{"compound": "InGa2TeSe2", "space_group": "P3m1", "system": "+1.2% biaxial strain in the (0001) plane", "method": "HSE06+D3(BJ)", "V/N [Å³/atom]": 27.2}
{"compound": "cubic BaSrAuAs", "space_group": "F-43m, #216", "method": "PET-MAD-S 1.6 (machine-learned potential)", "V/N [Å³/atom]": 29.7}
{"compound": "monoclinic PtAu3", "space_group": "C2/m, #12", "method": "DFT-LDA", "V/N [Å³/atom]": 16.2}
{"compound": "tetragonal FeCu2Ga4", "space_group": "I4/mmm, #139", "method": "PET-OMat-S (machine-learned potential)", "V/N [Å³/atom]": 14.4}
{"compound": "monoclinic MgHg5Se2Te4", "space_group": "Cm, #8", "system": "at 2 GPa", "method": "HISS", "V/N [Å³/atom]": 31.1}
{"compound": "monoclinic Ga5P3As2", "space_group": "Cm, #8", "system": "at 1 GPa", "method": "r²SCAN", "V/N [Å³/atom]": 20.9}
{"compound": "Mg2LaPtGa", "space_group": "I4mm", "method": "rVV10", "V/N [Å³/atom]": 22.7}
{"compound": "tetragonal Sc2VZnN", "space_group": "P4/mmm, #123", "method": "GGA-PBEsol", "V/N [Å³/atom]": 14.9}
{"compound": "Ba4RhAsBr2", "space_group": "P2/m", "method": "r²SCAN+D3(BJ)", "V/N [Å³/atom]": 36.3}
{"compound": "orthorhombic AgGaSe2", "space_group": "Pmn21, #31", "experiment": "AgGaSe2 (I-42d): volume = 24.26 Å³/atom (diffraction)", "method": "GGA-PBEsol", "V/N [Å³/atom]": 24.6}
{"compound": "hexagonal Cu5Ag", "space_group": "P-6m2, #187", "method": "HSE", "V/N [Å³/atom]": 13.1}
{"compound": "triclinic Hf2Ti2Se3S5", "space_group": "P1, #1", "method": "rVV10", "V/N [Å³/atom]": 22.4}
{"compound": "tetragonal YInAl2N4", "space_group": "I-4, #82", "method": "GGA-PBEsol", "V/N [Å³/atom]": 13.2}
{"compound": "rhombohedral CdZn3S2Se2", "space_group": "R3m, #160", "method": "r²SCAN+rVV10", "V/N [Å³/atom]": 22.2}
{"compound": "tetragonal Zr4Mo", "space_group": "I4/m, #87", "method": "PET-OMAD-S (machine-learned potential)", "V/N [Å³/atom]": 20.6}
{"compound": "orthorhombic CsRbLi2I4", "space_group": "Imm2, #44", "system": "-1% biaxial strain in the (100) plane", "method": "MACE-MPA-0 (machine-learned potential)", "V/N [Å³/atom]": 42.4}